DFT results

## SrO2 (I4/mmm)
DFT-r2SCAN results
high-frequency dielectric constant: 3.10
frequency of the softest optical mode at the Brillouin-zone center: 114 1/cm
wavenumber of the highest vibrational mode at the Brillouin zone center with TO–LO splitting: 928 1/cm
frequency of the softest polar mode: 167 1/cm
static birefringence: 0.55

## InGa2N3 (Cc)
r²SCANh results
high-frequency dielectric constant: 5.89
frequency of the softest optical mode at the Brillouin-zone center: 109 1/cm
wavenumber of the highest vibrational mode at the Brillouin zone center with TO–LO splitting: 716 1/cm
observed: InGa2N3 (alloy, P63mc): electronic permittivity 5.48 (film, NIR-UV spectroscopic ellipsometry)

## La4Sc3AlO12 (P-1)
DFT-r2SCAN results
high-frequency dielectric constant: 4.58
frequency of the softest optical mode at the Brillouin-zone center: 89 1/cm
wavenumber of the highest vibrational mode at the Brillouin zone center with TO–LO splitting: 708 1/cm
mean infrared-active phonon frequency: 163 1/cm

## La2Si3O9 (P63/m)
r²SCAN0 results
high-frequency dielectric constant: 2.76
frequency of the softest optical mode at the Brillouin-zone center: 72 1/cm
wavenumber of the highest vibrational mode at the Brillouin zone center with TO–LO splitting: 1125 1/cm

## rhombohedral CuFeO2
HSE06, on the structure from r²SCAN+U results
high-frequency dielectric constant: 6.23

## GeWO4 (P-421m)
r²SCANh results
high-frequency dielectric constant: 6.38
frequency of the softest optical mode at the Brillouin-zone center: 42 1/cm
wavenumber of the highest vibrational mode at the Brillouin zone center with TO–LO splitting: 992 1/cm

## YWN3 (C2/c)
DFT-HSE06 results
high-frequency dielectric constant: 6.00
frequency of the softest optical mode at the Brillouin-zone center: 68 1/cm
wavenumber of the highest vibrational mode at the Brillouin zone center with TO–LO splitting: 1075 1/cm

## Cs7Li4TlTa4O16 (P1)
r²SCANh results
high-frequency dielectric constant: 2.88
frequency of the softest optical mode at the Brillouin-zone center: 19 1/cm
wavenumber of the highest vibrational mode at the Brillouin zone center with TO–LO splitting: 889 1/cm